Simulation summary

Within PBEsol+SOC, B2 CoFe (Pm-3m) (+1.6% uniaxial strain along [001]) is found to have a net magnetic moment μ of 2.2 Bohr magnetons per atom. In the lab, CoFe (Pm-3m) shows a net moment of 2.42 μB/atom (at room temperature, by vibrating sample magnetometry, on an annealed powder).
Within HSE06, MoMnF5 (C2/c) is found to have a net magnetic moment μ of 0.3 Bohr magnetons per atom.
Within OFR2, Fe5PtPdNi (Amm2) ((001) in-plane biaxial strain of +1%) is found to have a net magnetic moment μ of 1.9 Bohr magnetons per atom.
UNi6Ge6 (P6/mmm) was studied in PBEsol+SOC, where its net magnetic moment μ equals 0.2 Bohr magnetons per atom.
Within GGA-PBEsol, CaFe2Si2 (I4/mmm) (under uniaxial strain of -2% in the [001] direction) is found to have a net magnetic moment μ of 0.2 Bohr magnetons per atom.
Within LDA, VRuCoAl (P4mm) is found to have a net magnetic moment μ of 0.0 Bohr magnetons per atom.
Within PBE+U, Ba2MnTaO6 (I4/mmm) is found to have a net magnetic moment μ of 0.0 Bohr magnetons per atom.
Within LDA, Ta3NbW2Co2 (Pmm2) (with the lattice vectors of Ta3NbW2Ru2) is found to have a net magnetic moment μ of 0.0 Bohr magnetons per atom.
Mn2Co4AlGe (P4/mmm) (under uniaxial strain of +1.5% in the [001] direction) was studied in LDA, where its net magnetic moment μ equals 1.1 Bohr magnetons per atom.
Within LDA, CoPd (Pmma) (under 20 GPa pressure) is found to have a net magnetic moment μ of 1.1 Bohr magnetons per atom. Measurements on CoPd (phase not stated) at ambient pressure find a saturation moment per atom of 1.16 μB.
RuCo4NiGa2 (R-3m) was studied in OFR2, where its net magnetic moment μ equals 1.0 Bohr magnetons per atom.
IrSeSO8 (Cm) was studied in LDA, where its net magnetic moment μ equals 0.1 Bohr magnetons per atom.
Within r²SCAN, Fe2Rh5Cu (I4/mmm) is found to have a net magnetic moment μ of 0.0 Bohr magnetons per atom.
NiVO4 (C2/m) was studied in r²SCAN+rVV10, where its net magnetic moment μ equals 0.2 Bohr magnetons per atom.
Within r²SCAN, YCo2In (P63/mmc) is found to have a net magnetic moment μ of 0.6 Bohr magnetons per atom.
Cs2UCl6 (P-3m1) was studied in GGA-PBEsol, where its net magnetic moment μ equals 0.2 Bohr magnetons per atom.
Rb2LiCrI6 (P-3m1) was studied in r²SCAN0, where its net magnetic moment μ equals 0.3 Bohr magnetons per atom.
Mn2RuGa (P4/mmm) was studied in MS-B86bl (remark: not the ground state), where its net magnetic moment μ equals 1.4 Bohr magnetons per atom. In the lab, Mn2RuGa (C1b, F-43m) shows a saturation moment per atom of 0.1 μB (cubic film).
NbMnGaC (P-6m2) was studied in GGA-PBEsol, where its net magnetic moment μ equals 0.2 Bohr magnetons per atom.
Within rVV10+SOC, PuOs2Sn2 (I4/mmm) is found to have a net magnetic moment μ of 1.0 Bohr magnetons per atom.
Within rVV10, C4H12Br4FeAs (F-43m) (under +4.5% shear between [001] and [110]) is found to have a net magnetic moment μ of 0.2 Bohr magnetons per atom.
Within mBEEF, Ti5Co4Al (P4/mmm) (-3% biaxial strain in the (110) plane) (remark: doubtful) is found to have a net magnetic moment μ of 0.4 Bohr magnetons per atom.
Within GGA-PBEsol, Ir2Co3PtAl2 (Pmmm) is found to have a net magnetic moment μ of 0.6 Bohr magnetons per atom.
Within HSE06, EuCa6 (R-3) ((0001) in-plane biaxial strain of -1.2%) is found to have a net magnetic moment μ of 1.2 Bohr magnetons per atom.